First-principles data

## Pt3Y2Si (P63/mmc, no. 194)
r2SCAN meta-GGA results
heat of formation: -1.10 eV/atom

## BiCdAuPt3Th4 (Pm, no. 6)
r2SCAN meta-GGA results
modulus of rigidity (G): 32 GPa
Young's modulus: 88 GPa

## Rh5Ni2LaB2 (021) surface (Cmmm, no. 65)
DFT (PBEsol) results
WF: 3.80 eV

## Ir2SnO6 (P-31m, no. 162)
r2SCAN+rVV10 results
remark: the magnetic order is undecided
largest site-resolved magnetic moment: 0.49 μ_B
μ_0M_s: 0.23 T
magnitude of the spin polarization at the Fermi level: 94 %
energy advantage of parallel spin alignment over the best alternative arrangement: 2 meV per magnetic atom

## Be3Ir (Pmmn, no. 59)
DFT (PBEsol) results
density: 9.67 g/cm3
formation energy ΔEcp relative to the most competing phases: 21 meV/atom
electronic density of states at the Fermi level N(EF): 0.26 per eV per atom

## FeO (P21/c, no. 14)
r2SCAN meta-GGA results
mean atomic volume: 11.1 Å^3/atom
measured: FeO (R-3m): volume = 10.05 Å³/atom (10 K, diffraction)

## CdC2Br2 (P-3m1, no. 164)
r2SCAN+D4 results
density: 4.40 g/cm3
formation energy ΔEcp relative to the most competing phases: 28 meV/atom
electronic density of states at the Fermi level N(EF): 0.01 per eV per atom

## TiAlS3 (P2/c, no. 13)
r2SCAN+rVV10 results
density: 2.90 g/cm3
cohesive energy per atom: 4.96 eV/atom
electronic density of states at the Fermi level N(EF): 0.277 per eV per atom

## Lu3Sc3V6Ge5Si (Imm2)
r2SCAN meta-GGA results
calculated bandgap energy: 0.00 eV

## Ru3Ge2 (I4/mmm, no. 139)
r2SCAN meta-GGA results
density: 10.92 g/cm3
formation energy ΔEcp relative to the most competing phases: 142 meV/atom
cohesive energy per atom: 5.40 eV/atom
electronic density of states at the Fermi level N(EF): 0.85 per eV per atom

## SnSr3OS4 (Cm, no. 8)
r2SCAN meta-GGA results
mean atomic volume: 25.1 Å^3/atom

## SiP2O7 (R-3, no. 148)
r2SCAN meta-GGA results
net magnetic moment μ: 0.00 μ_B/atom

## Zn4Cd4CuNi3 (Amm2, no. 38)
r2SCAN+rVV10 results
mean atomic volume: 14.4 Å^3/atom

## Pd3Co2Fe (P-3m1, no. 164)
r2SCAN meta-GGA results
mean atomic volume: 13.3 Å^3/atom

## IrBe2O4 (I-42d, no. 122)
r2SCAN meta-GGA results
net magnetic moment μ: 0.00 μ_B/atom

## Fe6W2C (201) surface (Pmmm, no. 47)
r2SCAN meta-GGA results
E_surf: 2.56 J/m²

## Al3YN4 (Cm, no. 8)
r2SCAN meta-GGA results
mean atomic volume: 12.2 Å^3/atom

## ScMoO3 (R-3)
the RPA on the spins' coupling (on r2SCAN+U's orbitals) results
E_AFM − EFM (RPA): -256 meV per magnetic atom

## Al2GaAg (R-3m, no. 166)
derived from r2SCAN and from the RPA on the volume (on r2SCAN's orbitals) results
relative shrinkage in the random-phase approximation (RPA): -1.9 %

## Sn2CrHf (Cmcm, no. 63)
r2SCAN meta-GGA results
largest site-resolved magnetic moment: 3.79 μ_B
μ_0M_s: 0.00 T
magnitude of the spin polarization at the Fermi level: 0.00 %
energy advantage of parallel spin alignment over the best alternative arrangement: -70 meV per magnetic atom

## La3BaAs3S (P63/mmc, no. 194)
r2SCAN meta-GGA results
density: 5.57 g/cm3
formation energy ΔEcp relative to the most competing phases: 286 meV/atom
cohesive energy per atom: 4.87 eV/atom
electronic density of states at the Fermi level N(EF): 0.25 per eV per atom

## CuTi3C2 MAX phase
r2SCAN meta-GGA results
heat of formation: -0.67 eV/atom

## AlMn4MgB4 (Pmmm, no. 47)
r2SCAN meta-GGA results
density: 5.07 g/cm3
formation energy ΔEcp relative to the most competing phases: 76 meV/atom
cohesive energy per atom: 4.61 eV/atom
electronic density of states at the Fermi level N(EF): 0.42 per eV per atom

## IrBi2O7 (P21/c, no. 14)
r2SCAN+rVV10 results
net magnetic moment μ: 0.01 μ_B/atom

## Sc3O4 (Cmcm)
r2SCAN meta-GGA results
heat of formation: -3.62 eV/atom

## Be5CN2 (R-3m)
r2SCAN meta-GGA results
mean atomic volume: 6.5 Å^3/atom

## InGa3Sb4 (P-43m)
r2SCAN+rVV10 results
heat of formation: -0.19 eV/atom

## ZrAl2N3 (P63mc, no. 186)
r2SCAN meta-GGA results
mean atomic volume: 11.2 Å^3/atom

## Bi2GaLi3 (Ibam, no. 72)
r2SCAN+rVV10 results
calculated bandgap energy: 0.00 eV

## ScSbF6 (C2)
r2SCAN+rVV10 results
density: 3.63 g/cm3
formation energy ΔEcp relative to the most competing phases: 28 meV/atom
cohesive energy per atom: 4.91 eV/atom

## CaSeO4 (P2/c, no. 13)
r2SCAN meta-GGA results
heat of formation: -1.53 eV/atom
measured: CaSeO4 (phase not stated): formation enthalpy = -265.25 kcal/mol (298 K)

## FeNb2 (Pmmm, no. 47)
r2SCAN meta-GGA results
density: 8.44 g/cm3
formation energy ΔEcp relative to the most competing phases: 85 meV/atom
cohesive energy per atom: 5.78 eV/atom
electronic density of states at the Fermi level N(EF): 0.81 per eV per atom